{"compound": "SnF4", "space_group": "I4/mmm", "system": "sheet, 1 layer", "method": "DFT (LDA)", "IP [eV]": 10.93}
{"compound": "bismuth sulfide", "space_group": "C2/m", "experimental value": "Bi2S3 (Pnma): volume = 25.35 Å³/atom (diffraction)", "method": "r2SCAN+D3(BJ)", "cell volume per atom [Å³ per atom]": 25.8}
{"compound": "BaSrZr2O6", "space_group": "I4mm", "method": "rigid-ion Morse (force field)", "remark": "doubtful", "cell volume per atom [Å³ per atom]": 14.6}
{"compound": "ordered GaTe0.5Se0.5", "space_group": "P3m1", "method": "PBE+D3(BJ)", "E_form [eV/atom]": -0.41}
{"compound": "Y2Sc2InN5", "space_group": "I4mm", "system": "(110) surface, 7.0 Å film", "method": "DFT-PBE", "calculated band gap Eg [eV]": 0.94}
{"compound": "niobium diselenide", "space_group": "P6_3/mmc", "system": "2D sheet, 3L", "method": "DFT (LDA)", "DOS near EF (about ±0.2 eV) [states/eV per atom]": 0.901}
{"compound": "dicobalt boride (101)", "space_group": "I4/mcm", "system": "7.9 Å thick layer", "method": "DFT-PBEsol", "work function [eV]": 4.83}
{"compound": "chromium triiodide", "space_group": "P3_112", "system": "2D sheet, 1-layer slab", "method": "DFT (LDA)", "total magnetic moment per atom [Bohr magnetons per atom]": 0.75}
{"compound": "WCrSi4", "space_group": "C2/m", "method": "DFT-PBEsol", "lattice parameter a [angstrom]": 8.279, "length of lattice vector b [angstrom]": 3.140, "cell parameter along the c axis [angstrom]": 6.255}
{"compound": "zinc blende ZnO", "system": "neutral vacancy on the zinc sublattice (VZn), supercell of 32 atoms, under oxygen-rich conditions", "method": "DFT-r2SCAN", "remark": "doubtful", "E_form [eV]": 2.81}
{"compound": "HfZrS2Te2", "space_group": "P3m1", "method": "r2SCAN+D3(BJ)-ATM", "E_form [eV/atom]": -1.44}
{"compound": "Au", "space_group": "Fm-3m", "system": "Co substituting for Au, 6.25% Co", "method": "DFT-PBEsol", "DOS near EF (about ±0.4 eV) [states/eV per atom]": 0.493, "near-EF spin polarization [%]": -40.65, "total spin magnetic moment of the cell [μ_B]": 1.827, "maximum site-projected spin moment [μ_B]": 1.807}
{"compound": "MoSeTe", "system": "sheet", "method": "DFT-PBEsol", "remark": "doubtful", "EA [eV]": 4.81}
{"compound": "ordered CaSe0.5Te0.5 (11-20)", "space_group": "R3m", "system": "9.5 Å thick layer", "method": "DFT-r2SCAN", "EA [eV]": 2.48}
{"compound": "RuIr2 (0001)", "space_group": "P-3m1", "system": "13.4 Å thick layer", "method": "DFT-PBE", "E_surf [J m-2]": 2.02}
{"compound": "ordered In0.2Ga0.8P (010)", "space_group": "Cm", "system": "5.8 Å thick layer", "method": "PET-MAD-S 1.6 (machine-learned potential)", "E_surf [J m-2]": 0.88}
{"compound": "ordered CdS0.8Se0.2 (100)", "space_group": "Imm2", "system": "4.2 Å thick layer", "method": "PBEsol+D3", "calculated direct band gap [eV]": 2.222}
{"compound": "Ga2PSb", "system": "(11-20) film, about 8 Å thick ({110} on the underlying cubic axes), with As for the outermost Sb", "method": "DFT-HSE06", "EA [eV]": 3.81}
{"compound": "HfTiGe2Si2 (100)", "space_group": "C2", "system": "4.3 Å thick layer", "method": "DFT (LDA)", "remark": "doubtful: it includes the strain energy of another functional's geometry", "E_surf [J m-2]": 1.66}
{"compound": "zinc blende scandium nitride", "experimental value": "ScN (Fm-3m): volume = 11.46 Å³/atom (diffraction)", "method": "DFT (LDA)", "cell volume per atom [Å³ per atom]": 13.9}
{"compound": "2H-aluminum nitride (11-20)", "system": "4.7 Å thick layer", "experimental value": "AlN (P63mc): ionisation energy = 9.5 eV (air-exposed epitaxial film, unchanged after sputter and anneal, synchrotron ARUPS)", "method": "DFT-PBEsol", "IP [eV]": 5.43}
{"compound": "chalcopyrite lithium gallium telluride", "system": "germanium-on-gallium substitution (GeGa), 1 out of 10", "method": "DFT-PBEsol", "total spin magnetic moment of the cell [μ_B]": 1, "maximum site-projected spin moment [μ_B]": 0.106}
{"compound": "RhCo3", "space_group": "P-6m2", "system": "palladium-on-rhodium substitution (PdRh), 11.1% Pd-doped", "method": "DFT-PBEsol", "DOS near EF (about ±0.4 eV) [states/eV per atom]": 1.097, "near-EF spin polarization [%]": -29.96, "total spin magnetic moment of the cell [μ_B]": 49.89, "maximum site-projected spin moment [μ_B]": 1.748}
{"compound": "Pb4CdSTe4 (11-20)", "space_group": "R3m", "system": "8.8 Å thick layer", "method": "DFT (LDA)", "IP [eV]": 5.01}